DFT results

rev-vdW-DF2 run on graphite (C) (space group P63/mmc), N substituting for C (site 1 of 2), 6.25% N finished: a-axis length = 2.456 Å, c-axis lattice parameter = 6.563 Å, average bond length at the dopant site (3 nearest neighbors) = 1.416 Å, ΔV/V (per-atom volumes) = -1.898 %
r2SCAN meta-GGA run on Li₂CaSiO₄ (lithium calcium orthosilicate) (space group I4̄2m) finished: a-axis length = 5.032 Å, c-axis lattice parameter = 6.454 Å, crystal density = 2.967 g/cm^3, mean distance to the closest neighbouring atom = 1.813 Å, shortest nearest-neighbor distance = 1.641 Å [experiment: a = 5.047, c = 6.486 Å (diffraction)]